According to rSCAN, MnP-type iron monoarsenide has a magnetic moment of 0.0 μB per atom.
According to r²SCAN, MnO [R-3m] has a magnetic moment of 0.0 μB per atom.
At the GGA-PBE level, LaMnO3 [Pm-3m] (at 3 GPa) shows a magnetic moment of 0.7 μB per atom.
At the LAK level, hexagonal RuCo3 [P-6m2, no. 187] (external pressure of 20 GPa) shows a magnetic moment of 0.0 μB per atom.
At the HSE level, trigonal ZrCrN2 [P-3m1, no. 164] (fixed ZrMoN2 cell) shows a magnetic moment of 0.7 μB per atom.
According to vdW-DF-cx, hexagonal InVTe4 [P-6m2, no. 187] has a magnetic moment of 0.2 μB per atom.
According to TPSS, tetragonal Cd2CrO4 [I4/mmm, no. 139] has a magnetic moment of 0.3 μB per atom.
At the DFT-LDA level, tetragonal vanadium(II) oxide (VO) [I4/mmm, no. 139] shows a magnetic moment of 0.0 μB per atom.
According to GGA-PBE, orthorhombic FeCoNi [Imm2, no. 44] ((001) biaxial strain, ε = +1%) has a magnetic moment of 1.6 μB per atom. Measurements on unstrained Fe0.3333Co0.3333Ni0.3333 (alloy, Fm-3m) find a saturation moment per atom of 1.7 μB (5 K, SQUID magnetometry).
According to PBE+U, monoclinic GdZrF7 [P2_1, no. 4] has a magnetic moment of 0.8 μB per atom.
According to AM05, FeSb [P63/mmc] has a magnetic moment of 0.6 μB per atom.
According to GGA-PBE, cubic PbCaFeBiO6 [F-43m, no. 216] (fixed PbCaFeNbO6 cell) has a magnetic moment of 0.3 μB per atom.
According to GGA-PBE, monoclinic Co2Pd4Ge2Si [Pm, no. 6] (fixed Pt2Pd4Ge2Si cell) has a magnetic moment of 0.2 μB per atom.
According to optB88-vdW, tetragonal La2MnSiO6 [P4/mmm, no. 123] has a magnetic moment of 0.3 μB per atom.
At the GGA-PBE level, orthorhombic KNaNiF4 [Fmm2, no. 42] (external pressure of 7.5 GPa) shows a magnetic moment of 0.0 μB per atom.
At the TPSS level, cubic CoCu [Fd-3m, no. 227] shows a magnetic moment of 0.8 μB per atom.